Calculated properties

Task: estimate the LDA result for B2 ScCd (Pm-3m).
Answer: formation enthalpy -0.36 eV per atom

Q: What does LDA give for W₂NbTaO₈ (Cmmm, #65)?
A: The formation enthalpy is -2.64 eV per atom.

Q: What does PBEsol give for IrMnTi₂ (P4/mmm, #123)?
A: The formation enthalpy is -0.70 eV per atom.

Task: estimate the SevenNet-l3i5 (machine-learned potential) result for ZrAl₂PbO₆ (I-42m, #121).
Answer: formation enthalpy -2.53 eV per atom

Task: estimate the PBEsol result for Ga4In3Sb7 (R3m).
Answer: formation enthalpy -0.08 eV per atom

Q: What does PBE give for spinel Cr₂HgS₄?
A: The formation enthalpy is -0.60 eV per atom.

Q: What does PBE+D4 give for AlGaIn₂O₆ (P-6m2, #187)?
A: The formation enthalpy is -2.10 eV per atom.

Q: What does LDA give for InBSb₂ (P3m1, #156)?
A: The formation enthalpy is 0.45 eV per atom.

Q: What does r2SCAN give for NiCu₂PtSi₄ (Pm, #6)?
A: The formation enthalpy is -0.21 eV per atom.

Q: What does PBE give for ZnTa₂Ge (Pmmm, #47)?
A: The formation enthalpy is 0.03 eV per atom.

Task: estimate the PBE+U result for Ti₂NiNaO₆ (C222, #21).
Answer: formation enthalpy -2.58 eV per atom

Q: What does PET-OMAD-S (machine-learned potential) give for Cd₃ZnMg₂SSe₅ (P3m1, #156)?
A: The formation enthalpy is -0.79 eV per atom.

Task: estimate the PET-MAD-S 1.6 (machine-learned potential) result for Ta₇ZrSi₈ (Pmmm, #47).
Answer: formation enthalpy -0.24 eV per atom

Task: estimate the PET-OMAD-S (machine-learned potential) result for SnC (R3m) (remark: doubtful: it includes the strain energy of another functional's geometry).
Answer: formation enthalpy 1.22 eV per atom

Q: What does PET-MAD-S 1.6+D3(BJ) (machine-learned potential) give for ZrHfI₈ (P2, #3)?
A: The formation enthalpy is -1.35 eV per atom.

Q: What does r2SCAN give for PdNi (C2/m) (remark: doubtful: it includes the strain energy of another functional's geometry)?
A: The formation enthalpy is 0.02 eV per atom.

Q: What does LDA give for NaLiAu2Te2 (P-3m1) (remark: doubtful: it includes the strain energy of another functional's geometry)?
A: The formation enthalpy is -0.36 eV per atom.

Q: What does WC give for NbGeC₂ (P3m1, #156) (remark: doubtful: it includes the strain energy of another functional's geometry)?
A: The formation enthalpy is 0.24 eV per atom.

Task: estimate the PET-MAD-S 1.6 (machine-learned potential) result for HfSi (P6₃/mmc, #194) (initial structure: wurtzite).
Answer: formation enthalpy -0.16 eV per atom
In the lab, HfSi (Pnma) shows a formation enthalpy of -34 kcal/mol (298 K, listed as formation energy).

Q: What does PW91 give for HfZrTi2N4 (Cmmm)?
A: The formation enthalpy is -1.74 eV per atom.

Q: What does PBE give for fergusonite TaYO₄ (C2/c, #15)?
A: The formation enthalpy is -3.28 eV per atom.
When TaYO4 (C2/c) is measured, the formation enthalpy is -2067 kJ/mol (powder, 298 K, oxide melt solution calorimetry).

Q: What does r²SCAN+D3(BJ) give for GeC (P6₃/mmc, #194) (P63/mmc before relaxation)?
A: The formation enthalpy is 0.82 eV per atom.

Task: estimate the MACE-MPA-0 (machine-learned potential) result for RhRu₃ (R-3m, #166).
Answer: formation enthalpy 0.09 eV per atom

Q: What does PET-MAD-S 1.6 (machine-learned potential) give for SnGeSi (P3m1, #156)?
A: The formation enthalpy is 0.10 eV per atom.

Q: What does PET-OMAD-S (machine-learned potential) give for MgSnC2N4 (C2/m)?
A: The formation enthalpy is -0.24 eV per atom.

Task: estimate the PBE+D3(BJ) result for Ga₄TeSe₃ (P3m1, #156).
Answer: formation enthalpy -0.48 eV per atom

Q: What does r2SCAN give for NbTiO₄ (Cmmm, #65) (remark: doubtful: it includes the strain energy of another functional's geometry)?
A: The formation enthalpy is -2.98 eV per atom.

Q: What does r2SCAN give for Ti₂Mg₃O₇ (Cmc2₁, #36)?
A: The formation enthalpy is -3.18 eV per atom.

Q: What does PBE give for TaTiSi₄ (P2₁/m, #11) (P21/m configuration, 67% heteroatomic pairs) (remark: doubtful: it includes the strain energy of another functional's geometry)?
A: The formation enthalpy is -0.40 eV per atom.

Task: estimate the PBEsol result for VRuO4 (Cmmm).
Answer: formation enthalpy -1.75 eV per atom

Q: What does PBEsol give for Hg3Sb (Pmmm)?
A: The formation enthalpy is 0.09 eV per atom.

Task: estimate the r²SCAN+D3(BJ) result for Ga₄In₄SSe₇ (P3m1, #156).
Answer: formation enthalpy -0.66 eV per atom